tetragonal HfV₂GeO₈ (P-4m2, No. 115) was studied in GGA-PBEsol, where its DOS near EF (about ±0.4 eV) equals 0.315 states/eV per atom, its degree of spin polarisation around EF equals 91.64 % and its largest atomic spin magnetic moment equals 0.988 Bohr magnetons.
cubic Mn₄Ni₃Pd intermetallic (Im-3m, No. 229) was studied in AM05, where its DOS near EF (about ±0.4 eV) equals 0.819 states/eV per atom and its largest atomic spin magnetic moment equals 3.322 Bohr magnetons.
ScCd2 (I41/amd) was studied in revPBE, where its DOS near EF (about ±0.4 eV) equals 0.841 states/eV per atom.
orthorhombic CoPt₂Ni intermetallic (Cmmm, No. 65) was studied in LDA (remark: not the ground state), where its DOS near EF (about ±0.4 eV) equals 1.631 states/eV per atom and its largest atomic spin magnetic moment equals 1.682 Bohr magnetons.
rhombohedral Ta₂Si₄C₅ (R-3m, No. 166) was studied in rev-vdW-DF2, where its DOS near EF (about ±0.4 eV) equals 0.182 states/eV per atom.
monoclinic Zr₂CN (C2/m, No. 12) (-1.6% uniaxial strain along [010]) was studied in LDA, where its DOS near EF (about ±0.4 eV) equals 0.284 states/eV per atom, its strain energy equals 4.156 meV atom⁻¹ and its uniaxial tensile stress (negative in compression) equals -6.757 GPa.
Within GGA-PBEsol, orthorhombic tantalum vanadium selenide TaVSe₅ (Cmmm, No. 65) is found to have a DOS near EF (about ±0.4 eV) of 0.677 states/eV per atom.
Within GGA-PBE, cubic magnesium manganese vanadium oxide MgMn₃V₄O₁₂ (Im-3, No. 204) is found to have a DOS near EF (about ±0.4 eV) of 0.438 states/eV per atom, a degree of spin polarisation around EF of 71.62 % and a largest atomic spin magnetic moment of 3.947 Bohr magnetons.
Within GGA-PBE, cubic copper oxide CuO₂ (Fd-3m, No. 227) is found to have a DOS near EF (about ±0.4 eV) of 0.774 states/eV per atom, a largest atomic spin magnetic moment of 0.316 Bohr magnetons and a structural energy difference relative to the Cmcm form of -17.26 meV atom⁻¹.
Within GGA-PBEsol, hexagonal titanium cobalt germanide TiCo₆Ge₆ (P6/mmm, No. 191) (-4.5% biaxial strain in the (0001) plane, other dimensions held) is found to have a DOS near EF (about ±0.4 eV) of 0.714 states/eV per atom and a ⟨σ∥⟩ (tension positive) of -25.57 GPa.
hexagonal ordered Ta₀.₅Nb₀.₅N (P-6, No. 174) was studied in GGA-PBEsol, where its DOS near EF (about ±0.4 eV) equals 0.128 states/eV per atom, its Hill shear modulus equals 187.7 GPa, its VRH Young's modulus equals 470.3 GPa, its elastic stiffness coefficient c11 equals 535.4 GPa, its elastic stiffness coefficient c12 equals 219.1 GPa and its elastic stiffness coefficient c13 equals 165.7 GPa.
rhombohedral Co₃GeSnS₂ (R-3m, No. 166) (spins ferromagnetic) was studied in r²SCAN, where its DOS near EF (about ±0.4 eV) equals 0.370 states/eV per atom, its degree of spin polarisation around EF equals 53.19 % and its largest atomic spin magnetic moment equals 0.406 Bohr magnetons.
MnFe2Ni9 (P4/mmm) was studied in r²SCAN, where its DOS near EF (about ±0.4 eV) equals 0.549 states/eV per atom, its degree of spin polarisation around EF equals -45.31 % and its largest atomic spin magnetic moment equals 3.690 Bohr magnetons.
Within GGA-PBEsol, PtPdAu2 (P2/m) (-0.75% uniaxial strain along [100]) (remark: doubtful: the average over energy may be far from the value at the Fermi level itself, and can even change the other way) is found to have a DOS near EF (about ±0.4 eV) of 0.643 states/eV per atom.
When MnGa4 (Im-3m) is measured, the ordered moment is 0.8 μB (cubic PtHg4 type, for Mn, 1.5 K, neutron powder diffraction). cubic MnGa₄ intermetallic (Im-3m, No. 229) was studied in WC, where its DOS near EF (about ±0.4 eV) equals 0.331 states/eV per atom and its largest atomic spin magnetic moment equals 1.090 Bohr magnetons.
Within SCAN, TiV2NbO8 (Cmmm) (-1.5% uniaxial strain along [100]) is found to have a DOS near EF (about ±0.4 eV) of 0.279 states/eV per atom, a degree of spin polarisation around EF of 98.89 % and a largest atomic spin magnetic moment of 1.400 Bohr magnetons.
Within GFN1-xTB (tight binding), rhombohedral GeSi₆C₆Sn (R3m, No. 160) (-2% uniaxial strain along [11-20]) is found to have a DOS near EF (about ±0.4 eV) of 0.097 states/eV per atom.
Within LDA, violarite (FeNi₂S₄) (+0.75% biaxial strain in the (111) plane) is found to have a DOS near EF (about ±0.4 eV) of 0.551 states/eV per atom.
MgCdSn8Se10 (P3m1) (on the lattice of MgCdZn8Se10) was studied in GGA-PBE, where its DOS near EF (about ±0.4 eV) equals 0.344 states/eV per atom.
trigonal indium gallium aluminum oxide In₂GaAlO₄ (P312, No. 149) was studied in GGA-PBEsol, where its DOS near EF (about ±0.4 eV) equals 0.035 states/eV per atom and its energy per atom referenced to the P-3m1 atomic arrangement equals -2.991 meV atom⁻¹.
Within PW91, cubic hafnium tin selenide HfSn₃Se₈ (Pm-3m, No. 221) (at 4 GPa) is found to have a DOS near EF (about ±0.4 eV) of 0.693 states/eV per atom.
GaB5P3As3 (P3m1) was studied in GGA-PBEsol, where its DOS near EF (about ±0.4 eV) equals 0.152 states/eV per atom, its Hill shear modulus equals 90.25 GPa, its VRH Young's modulus equals 220.0 GPa, its elastic stiffness coefficient c11 equals 238.3 GPa, its elastic stiffness coefficient c12 equals 70.40 GPa and its elastic stiffness coefficient c13 equals 58.12 GPa.
Within r2SCAN+D3(BJ), tetragonal tin zinc oxide SnZnO₂ (P4mm, No. 99) is found to have a DOS near EF (about ±0.4 eV) of 0.126 states/eV per atom.
Within GGA-PBEsol, cubic tungsten rhenium oxide W₃ReO₁₂ (Im-3m, No. 229) (remark: doubtful) is found to have a DOS near EF (about ±0.4 eV) of 0.128 states/eV per atom.